Formula & Space group & Case & Functional & Average volume per atom [Å3/atom] & experiment \\
\hline
CrRh3 & Pm-3m & - & PBEsol & 13.1 & - \\
arsenopyrite-type RhSb2 & - & +2.4% uniaxial strain along [100] & r2SCAN & 22.4 & unstrained RhSb2 (P21/c): volume = 21.58 Å³/atom (diffraction) \\
Al2Fe3Si & P-3m1 & +1% biaxial strain in the (0001) plane & PBEsol & 11.1 & - \\
Al6AgNiRu2 & Amm2 & - & HISS & 13.7 & - \\